formula	symmetry	system	method	remark	result	measured
H2InPO5	P-1	(001) surface, 13.0 Å film	DFT (PBEsol)	-	theoretical band gap 3.28 eV	-
monoclinic RuLaCa2O6	Pc, no. 7	S replacing O (SO) (site 4 of 6), 1 in 24	hybrid DFT (HSE06)	not the ground state	theoretical largest gap near EF 2.221 eV; theoretical ε(lowest unoccupied) − ε(highest occupied) 2.221 eV; M_tot per cell 12 μ_B; largest on-site spin moment 1.885 μ_B	-
trigonal CdPb2SeTe2	P3m1, no. 156	-	PET-MAD-S 1.6 (machine-learned potential)	-	elastic constant C44 19.72 GPa; Poisson's ratio νH in the Hill approximation 0.338; longitudinal sound speed in the polycrystalline material 2.824 km/s; isotropic aggregate VS 1.398 km/s; elastic Debye temperature θD 149.1 K	-
VSe2	P-6m2	sheet, 2 layers	optB88-vdW	doubtful	electron work function 5.58 eV	VSe2 (P-3m1): work function 5 eV (film, 1 layer, 300 K, synchrotron photoemission)
MgZr3	Pmmn	-	PET-OMAD-S (machine-learned potential)	-	ΔEf 0.02 eV/atom	-
Ce2In	P63/mmc	-	DFT (r2SCAN)	-	net magnetic moment μ 0.97 μB/atom	-
monoclinic InBa2Te4	P21/m, no. 11	-	DFT (r2SCAN)	doubtful: the k-points may have missed a band edge, or a crossing of bands	electronic density of states near the Fermi level (within about 0.4 eV) 0.027 states/eV per atom	-
tetragonal ordered Ta0.5Nb0.5W	P4/mmm, no. 123	(110)-oriented surface, 4.5 Å film	HSEsol+SOC	-	electron work function 4.77 eV	-
RbScTl2I6	R3	-	DSH	-	theoretical largest gap near EF 4.476 eV; theoretical ε(lowest unoccupied) − ε(highest occupied) 4.476 eV	-
perovskite RuCaO3	-	-	MS-PBEl	-	electronic density of states near the Fermi level (within about 0.4 eV) 0.781 states/eV per atom	-
CuAu-type IrNb	-	Rh replacing Nb (RhNb), 6.25% Rh	DFT (r2SCAN)	-	unit cell dimension a 2.855 Å; cell length c 3.865 Å; average distance from the dopant site to its 12 nearest neighbors 2.748 Å; volume change per atom -0.568 %	-
tetragonal Ir2CaSiGe	P4/nmm, no. 129	(100)-oriented surface, 6.2 Å film	hybrid DFT (HSE06)	-	electron work function 4.07 eV	-
triclinic Nb2Cu3O8	P-1, no. 2	Ta replacing Cu (TaCu) (site 1 of 2), 1 in 6	DFT (PBEsol)	not the ground state	electronic density of states near the Fermi level (within about 0.4 eV) 0.234 states/eV per atom; spin polarization P close to the Fermi level -33.85 %; M_tot per cell 1.946 μ_B; largest on-site spin moment 0.505 μ_B	-
monoclinic BiAlSr2O6	P21/c, no. 14	Sn replacing Al (SnAl), 1 in 4	PET-MAD-S 1.6+D3(BJ) (machine-learned potential)	-	ΔE_sub 3.17 eV	-
Cd3Zn2S3Se2	Imm2	(100) surface, 4.0 Å film	DFT (PBEsol)	-	surface energy γ 0.34 J m-2	-
tetragonal CuAg2PSe4	I-4, no. 82	As replacing P (AsP), 1 in 5	optB88-vdW	doubtful: it includes the strain energy of another functional's geometry	ΔE_sub 0.26 eV	-